Simulation summary

GdZnSi (#187) by r²SCAN+rVV10 -> volume 19.8 A^3/atom
Na₃Sr₃GaAs₄ (#186) by r2SCAN meta-GGA -> volume 27.4 A^3/atom; vs experimental value: volume 27.33 Å³/atom (diffraction)
Ta₉Nb₁₈B₃₆S (#44), no spin by r2SCAN meta-GGA -> volume 10.6 A^3/atom
ZnGaAlS₄ (#82) by r²SCAN+rVV10 -> volume 20.6 A^3/atom
Mg₄VO₅ (#12) by r²SCAN+rVV10 -> volume 9.3 A^3/atom
Ag₈Cd₄Si₄Te₇Se₈S (#1) by r²SCAN+rVV10 -> volume 27.3 A^3/atom
ScTi₆₃ (#42) by r2SCAN meta-GGA -> volume 17.4 A^3/atom
MgPt₂ (#141) by r2SCAN meta-GGA -> volume 15.4 A^3/atom
SiB₃ (#74) by r2SCAN meta-GGA -> volume 10.2 A^3/atom
Sr₂Zr₇O₁₆ (#148) by r²SCANh -> volume 12.7 A^3/atom
SrNiTeO6 (P312) by r²SCAN+rVV10 -> volume 13.0 A^3/atom
Sc₂Pd₂In (#136) by r2SCAN meta-GGA -> volume 19.0 A^3/atom